First-principles data

When Al (Fm-3m) is calculated with r²SCAN, the volume is 15.9 Å³/atom. Measurements on it find a volume of 16.41 Å³/atom (diffraction). When the (100) face of β-GaAlO3 (5.9 Å thick film) is calculated with HSE06@PBE, the ionization energy is 8.18 eV. We ran PBEsol on RuPdSi4 (R-3m) and found that its density of states within about 0.4 eV of the Fermi level is 0.363 states/eV per atom. When Ga3Al3As3SbP2 (P31m) is calculated with PBEsol (remark: doubtful), the mean electronic relative permittivity is 11.19 and the long-wavelength refractive index (mean over directions) is 3.345. We ran PBE+D3 on ordered CdS0.5Se0.5 (P4/mmm) (remark: doubtful) and found that its density of states within about 0.2 eV of the Fermi level is 0.089 states/eV per atom. We ran BLYP on the (010) face of TiGeO4 (Cmmm) (16.3 Å thick film) and found that its electron affinity is 6.29 eV. We ran PBE+D3 on the (11-20) face of MgHgZnTe3 (P3m1) (11.2 Å thick film) and found that its electron affinity is 3.89 eV. When the (100) surface of GeSiN2O (P21) (9.6 Å film) is calculated with MACE-MPA-0 (machine-learned potential), the surface energy is 1.59 J/m2. When P substituting for N in NiN2O6 (Pa-3) (1 in 8) is calculated with PBE, the calculated widest gap near the Fermi level is 1.452 eV and the calculated gap between filled and empty levels is 1.452 eV. When ordered In0.6Ga0.4As0.2Sb0.8 (Cm) is calculated with PBE, the volume is 32.4 Å³/atom. When cubic perovskite SrNbO3 (Pm-3m) is calculated with MACE-MPA-0 (machine-learned potential), the volume is 13.6 Å³/atom. In the lab, SrNbO3 (Pnma) shows a volume of 13.07 Å³/atom (diffraction). We ran PBEsol on G-phase Hf6Ni16Ge7 and found that its lattice constant a is 11.46 Å. Experiment gives it a = 11.606 Å (Mg6Cu16Si7 type). We ran MACE-MPA-0+D3(BJ) (machine-learned potential) on HfSnSe2S2 (Cm) and found that its volume is 23.4 Å³/atom. We ran PBE0@PBE on the (10-10) face of InAlO3 (P6_3/mmc) (5.6 Å thick film) and found that its ionization energy is 7.65 eV. We ran PBE on the (010) face of β-NaFeO2-type LiInSe2 (8.6 Å thick film) and found that its mean distance to the nearest neighbour is 2.540 Å, its distance between the film's outermost nuclei is 6.997 Å and its shortest distance between two atoms is 2.466 Å. When Al2NP (P3m1) is calculated with PBEsol, the volume is 15.0 Å³/atom. We ran PBEsol on a neutral vacancy on the sulfur sublattice (VS) (next to 1 Ge and 2 Sn) in ordered Sn0.5Ge0.5S0.5Se0.5 (Pm) (32-atom host supercell, chemical potentials taken from the elemental phases) (remark: doubtful: it includes the strain energy of another functional's geometry) and found that its defect formation energy is 2.24 eV. We ran PBE on a neutral F vacancy (site 2 of 2) in RbBF4 (Cmcm) (36-atom cell, from the pure elements) (remark: doubtful: it includes the strain energy of another functional's geometry) and found that its defect formation energy is 6.32 eV. When ordered Hf0.5Ti0.25Zr0.25S2 (P2/m) is calculated with LAK (remark: doubtful: it includes the strain energy of another functional's geometry), the energy of formation is -1.72 eV/atom. We ran PBE0 on alpha-NaAlO2 and found that its calculated band gap is 7.51 eV. We ran PBEsol on the (010) face of Ta2S5 (Pmmn) (21.9 Å thick film) and found that its work function is 5.39 eV. When ordered CsI0.5Br0.5 (P4/mmm) is calculated with AM05, the volume is 44.4 Å³/atom. We ran BLYP on the neutral carbon self-interstitial (C_i) in ordered Ge0.5Si2Sn0.5C2 (Cm) (supercell of 30 atoms) (remark: doubtful: the average over energy may be far from the value at the Fermi level itself, and can even change the other way) and found that its density of states within about 0.4 eV of the Fermi level is 0.040 states/eV per atom. When the (11-20) surface of KO3Br (R3m) (14.8 Å film) is calculated with WC, the calculated band gap is 3.87 eV.